Simulation summary

Experiment gives BiSeI (Pnma) a volume of 32.34 Å³/atom (293 K, diffraction).
Task: estimate the HSE06+D3(BJ) result for monoclinic BiSeI (P2_1/m, #11).
Answer: volume 33.3 Å³ per atom

Task: estimate the SCAN0 result for tetragonal ordered PbSn0.5Ge0.5P2 (I-4, #82).
Answer: volume 25.3 Å³ per atom

Q: What does HSE06 give for rhombohedral ordered Cd0.4Zn0.6Se0.6Te0.4 (R3m, #160) (under biaxial strain of -0.5% in the (11-20) plane)?
A: The volume is 27.6 Å³ per atom.

Task: estimate the optB88-vdW result for tetragonal SrAlPt2Sn (I-4m2, #119).
Answer: volume 22.0 Å³ per atom

Task: estimate the PBEsol result for cubic Fe3Rh (Pm-3m, #221) (remark: not the ground state).
Answer: volume 11.1 Å³ per atom

Q: What does WC give for MgLu2Zn (Fm-3m)?
A: The volume is 21.8 Å³ per atom.

Task: estimate the r2SCAN result for orthorhombic Ba3SiO (Imma, #74).
Answer: volume 30.8 Å³ per atom

Task: estimate the r2SCAN result for CdZn3S3Te (Cm) (+1.5% uniaxial strain along [100]).
Answer: volume 23.2 Å³ per atom

In the lab, H2CdO2 (Cm) shows a volume of 9.85 Å³/atom (diffraction).
Task: estimate the PBEsol result for monoclinic H2CdO2 (Cm, #8).
Answer: volume 9.8 Å³ per atom

Task: estimate the Stillinger-Weber (force field) result for monoclinic CdHg5Se2Te4 (Cm, #8).
Answer: volume 31.7 Å³ per atom

Q: What does vdW-DF3-opt1 give for KMg3ZnPAs2 (Pmm2)?
A: The volume is 23.0 Å³ per atom.

Q: What does r2SCAN give for tetragonal BeAl2SiAs4 (I-42m, #121)?
A: The volume is 20.9 Å³ per atom.

Task: estimate the N12 result for monoclinic FeAsTe (P2_1/c, #14) (uniaxially strained by -1% along [010]).
Answer: volume 16.7 Å³ per atom

Task: estimate the LDA result for triclinic ordered Al0.5In0.5GaS2Se (P1, #1).
Answer: volume 22.5 Å³ per atom

Task: estimate the HSEsol result for tetragonal MgRuAs (P4/nmm, #129).
Answer: volume 16.5 Å³ per atom

Q: What does r2SCAN give for orthorhombic Rb2VI3F (Immm, #71)?
A: The volume is 34.1 Å³ per atom.